{"formula": "Sn3Ni2Dy3", "sg": "#63", "xc": "PBE", "lattice constant a [Å]": 4.437, "lattice constant b [Å]": 10.76, "lattice constant c [Å]": 14.88}
{"formula": "W2TaZrSi8", "sg": "#21", "case": "uniaxial strain ε = -3% along [100]", "xc": "PBEsol", "lattice constant a [Å]": 8.159, "lattice constant b [Å]": 8.726, "lattice constant c [Å]": 4.745, "density [g/cm³]": 8.500, "mean distance to the nearest neighbour [Å]": 2.548, "shortest distance from Ta to its first shell of neighbours [Å]": 2.572}
{"formula": "SnMg4SiO8", "sg": "#156", "case": "uniaxial strain ε = +1.5% along [0001]", "xc": "PBEsol", "lattice constant a [Å]": 6.001, "lattice constant c [Å]": 5.100, "density [g/cm³]": 3.884, "mean distance to the nearest neighbour [Å]": 1.868, "shortest distance from Si to its first shell of neighbours [Å]": 1.662, "longest distance from Si to its first shell of neighbours [Å]": 1.667}
{"formula": "Mn2SSe", "sg": "#166", "case": "(0001) biaxial strain, ε = +4.5%", "xc": "PBEsol", "lattice constant a [Å]": 3.823, "lattice constant c [Å]": 16.97, "density [g/cm³]": 5.124, "mean distance to the nearest neighbour [Å]": 2.586, "shortest distance from Mn to its first shell of neighbours [Å]": 2.547, "longest distance from Mn to its first shell of neighbours [Å]": 2.701}
{"formula": "Pt6MoNb", "sg": "#187", "case": "uniaxial strain ε = -1% along [0001]", "xc": "r²SCAN", "lattice constant a [Å]": 5.563, "lattice constant c [Å]": 4.602, "density [g/cm³]": 18.30, "mean distance to the nearest neighbour [Å]": 2.737, "shortest distance from Pt to its first shell of neighbours [Å]": 2.701, "longest distance from Pt to its first shell of neighbours [Å]": 2.862}
{"formula": "AlGaAu2S4", "sg": "#82", "case": "at a pressure of 4.5 GPa", "xc": "PBE", "lattice constant a [Å]": 5.574, "lattice constant c [Å]": 10.48, "density [g/cm³]": 6.309, "mean distance to the nearest neighbour [Å]": 2.311, "shortest distance from S to its first shell of neighbours [Å]": 2.250, "longest distance from S to its first shell of neighbours [Å]": 2.476}
{"formula": "aluminium nitride", "case": "uniaxial strain ε = +2.4% along [11-20]", "xc": "PBEsol", "lattice constant a [Å]": 3.115, "lattice constant c [Å]": 4.957, "density [g/cm³]": 3.218, "mean distance to the nearest neighbour [Å]": 1.895, "shortest distance from N to its first shell of neighbours [Å]": 1.895, "longest distance from N to its first shell of neighbours [Å]": 1.906, "experiment": "unstrained AlN (2H, P63mc): density = 3.26 g/cm³; unstrained AlN (wurtzite, P63mc): a = 3.11, c = 4.98 Å (298 K, ultrafine powder, X-ray diffraction)"}
{"formula": "Hf2SnBaO6", "sg": "#38", "case": "uniaxial strain ε = +0.5% along [100]", "xc": "PBE", "lattice constant a [Å]": 8.404, "lattice constant b [Å]": 5.906, "lattice constant c [Å]": 5.998, "density [g/cm³]": 7.909, "mean distance to the nearest neighbour [Å]": 2.159, "shortest distance from Ba to its first shell of neighbours [Å]": 2.868}
{"formula": "Fe3Ni3B2", "sg": "P21", "xc": "PBE", "lattice constant a [Å]": 4.406, "lattice constant b [Å]": 5.284, "lattice constant c [Å]": 6.619, "β of the conventional cell [°]": 90.10}
{"formula": "MnNaRb2F6", "sg": "#139", "xc": "PBE+U", "lattice constant a [Å]": 6.017, "lattice constant c [Å]": 8.870, "experiment": "a = 5.915, c = 8.66 Å (diffraction)"}
{"formula": "MoSiC2", "sg": "#115", "case": "(001) biaxial strain, ε = +3%", "xc": "PBE", "lattice constant a [Å]": 3.235, "lattice constant c [Å]": 4.677, "density [g/cm³]": 5.025, "mean distance to the nearest neighbour [Å]": 1.971, "shortest distance from Mo to its first shell of neighbours [Å]": 2.050, "longest distance from Mo to its first shell of neighbours [Å]": 2.050}
{"formula": "Ni2HoNdO6", "sg": "#123", "xc": "PBE+U", "lattice constant a [Å]": 3.785, "lattice constant c [Å]": 7.570}
{"formula": "Y3ScSi6N8O6", "sg": "Cm", "case": "-0.5% uniaxial strain along [100]", "xc": "PBEsol", "lattice constant a [Å]": 10.57, "lattice constant b [Å]": 10.72, "lattice constant c [Å]": 4.848, "density [g/cm³]": 4.159, "mean distance to the nearest neighbour [Å]": 1.782, "shortest distance from Y to its first shell of neighbours [Å]": 2.325}
{"formula": "lutetium trifluoride", "sg": "#164", "case": "uniaxial strain ε = -2.4% along [0001]", "xc": "PBE", "remark": "doubtful", "lattice constant a [Å]": 3.882, "lattice constant c [Å]": 4.150, "mean distance to the nearest neighbour [Å]": 2.180, "shortest distance from Lu to its first shell of neighbours [Å]": 2.075, "longest distance from Lu to its first shell of neighbours [Å]": 2.285}
{"formula": "Ni3PdSi4", "sg": "Pm", "case": "-1.2% uniaxial strain along [010]", "xc": "PBEsol", "lattice constant a [Å]": 5.241, "lattice constant b [Å]": 3.352, "lattice constant c [Å]": 5.699, "density [g/cm³]": 6.548, "mean distance to the nearest neighbour [Å]": 2.298, "shortest distance from Si to its first shell of neighbours [Å]": 2.235}
{"formula": "PtTi3Si4", "sg": "#6", "xc": "PBE", "lattice constant a [Å]": 4.956, "lattice constant b [Å]": 3.733, "lattice constant c [Å]": 6.457, "density [g/cm³]": 6.271, "mean distance to the nearest neighbour [Å]": 2.480, "β of the conventional cell [°]": 91.19}
{"formula": "GeSi2", "sg": "#164", "case": "uniaxial strain ε = -2.4% along [1-100]", "xc": "PBEsol", "lattice constant a [Å]": 3.832, "lattice constant c [Å]": 9.556, "density [g/cm³]": 3.466, "mean distance to the nearest neighbour [Å]": 2.353, "shortest distance from Ge to its first shell of neighbours [Å]": 2.364, "longest distance from Ge to its first shell of neighbours [Å]": 2.450}
{"formula": "double perovskite NbScBa2O6", "xc": "PBE", "lattice constant a [Å]": 8.308, "density [g/cm³]": 5.889, "mean distance to the nearest neighbour [Å]": 2.212, "experiment": "a = 8.234 Å (X-ray powder diffraction)"}
{"formula": "CrWTe4", "sg": "#187", "case": "(0001) biaxial strain, ε = +2.4%", "xc": "rev-vdW-DF2", "lattice constant a [Å]": 3.666, "lattice constant c [Å]": 13.44, "density [g/cm³]": 7.918, "mean distance to the nearest neighbour [Å]": 2.728, "shortest distance from W to its first shell of neighbours [Å]": 2.760, "longest distance from W to its first shell of neighbours [Å]": 2.760}
{"formula": "HgCu2Gd5", "sg": "#140", "xc": "PBE+U", "lattice constant a [Å]": 8.019, "lattice constant c [Å]": 13.09}
{"formula": "Al2NP", "sg": "#156", "case": "(0001) biaxial strain, ε = -2%", "xc": "PBEsol", "lattice constant a [Å]": 3.390, "lattice constant c [Å]": 5.838, "density [g/cm³]": 2.827, "mean distance to the nearest neighbour [Å]": 2.014, "shortest distance from P to its first shell of neighbours [Å]": 2.237, "longest distance from P to its first shell of neighbours [Å]": 2.360}
{"formula": "NaNbO3", "sg": "R3m", "case": "+0.8% uniaxial strain along [0001]", "xc": "PBEsol", "lattice constant a [Å]": 5.555, "lattice constant c [Å]": 6.939, "density [g/cm³]": 4.403, "mean distance to the nearest neighbour [Å]": 2.002, "shortest distance from Na to its first shell of neighbours [Å]": 2.520, "longest distance from Na to its first shell of neighbours [Å]": 2.520, "experiment": "unstrained NaNbO3 (orthorhombic, Pbcm): density = 4.55 g/cm³"}
{"formula": "NiPdGe2", "sg": "#31", "case": "(001) biaxial strain, ε = -0.75%", "xc": "PBEsol", "lattice constant a [Å]": 3.483, "lattice constant b [Å]": 5.499, "lattice constant c [Å]": 6.038, "density [g/cm³]": 8.913, "mean distance to the nearest neighbour [Å]": 2.403, "shortest distance from Ni to its first shell of neighbours [Å]": 2.412}
{"formula": "KLaTi2O6", "sg": "I-42m", "case": "+1% uniaxial strain along [001]", "xc": "PBEsol", "lattice constant a [Å]": 5.450, "lattice constant c [Å]": 7.930, "density [g/cm³]": 5.213, "mean distance to the nearest neighbour [Å]": 2.082, "shortest distance from O to its first shell of neighbours [Å]": 1.952, "longest distance from O to its first shell of neighbours [Å]": 1.982}
{"formula": "InGa3O6", "sg": "Cm", "case": "-2% biaxial strain in the (010) plane", "xc": "PBE", "lattice constant a [Å]": 12.54, "lattice constant b [Å]": 3.215, "lattice constant c [Å]": 5.883, "density [g/cm³]": 6.032, "mean distance to the nearest neighbour [Å]": 1.894, "shortest distance from Ga to its first shell of neighbours [Å]": 1.830}
{"formula": "Cr17Nd2C3", "sg": "#166", "xc": "PBE", "lattice constant a [Å]": 8.813, "lattice constant c [Å]": 12.60}
{"formula": "δ′-dititanium nitride", "case": "at a pressure of 7.5 GPa", "xc": "PBEsol", "lattice constant a [Å]": 4.067, "lattice constant c [Å]": 8.630, "density [g/cm³]": 5.107, "mean distance to the nearest neighbour [Å]": 2.015, "shortest distance from Ti to its first shell of neighbours [Å]": 2.015, "longest distance from Ti to its first shell of neighbours [Å]": 2.038, "experiment": "Ti2N (P42/mnm) at ambient pressure: density = 4.91 g/cm³ (X-ray density); Ti2N (α, tetragonal, I41/amd) at ambient pressure: a = 4.14, c = 8.805 Å"}
{"formula": "Si3GeTa2", "sg": "F222", "xc": "r²SCAN", "lattice constant a [Å]": 3.113, "lattice constant b [Å]": 4.934, "lattice constant c [Å]": 25.46, "density [g/cm³]": 8.810, "mean distance to the nearest neighbour [Å]": 2.528}
{"formula": "Ti2GeSi3", "sg": "#21", "xc": "PBE", "lattice constant a [Å]": 4.870, "lattice constant b [Å]": 8.642, "lattice constant c [Å]": 8.375, "density [g/cm³]": 4.760, "mean distance to the nearest neighbour [Å]": 2.569, "shortest distance from Ge to its first shell of neighbours [Å]": 2.575}
{"formula": "NbTaV2Se8", "sg": "#12", "xc": "LDA", "lattice constant a [Å]": 11.07, "lattice constant b [Å]": 6.629, "lattice constant c [Å]": 6.323, "density [g/cm³]": 7.215, "mean distance to the nearest neighbour [Å]": 2.449, "β of the conventional cell [°]": 90.41}
{"formula": "paraelectric LN", "sg": "#167", "case": "at a pressure of 6 GPa", "xc": "PBEsol", "lattice constant a [Å]": 5.122, "lattice constant c [Å]": 13.49, "density [g/cm³]": 4.808, "mean distance to the nearest neighbour [Å]": 1.923, "shortest distance from Li to its first shell of neighbours [Å]": 1.912, "longest distance from Li to its first shell of neighbours [Å]": 1.912, "experiment": "LiNbO3 (R-3c) at ambient pressure: a = 5.138, c = 13.499 Å (diffraction); LiNbO3 (R3c) at ambient pressure: density = 4700 kg/m³ (single crystal, trigonal 3m)"}
{"formula": "Bi2OSe2", "case": "sheet", "xc": "PBE", "lattice constant a [Å]": 4.051, "mean distance to the nearest neighbour [Å]": 2.608, "height between the outermost atoms [Å]": 12.24}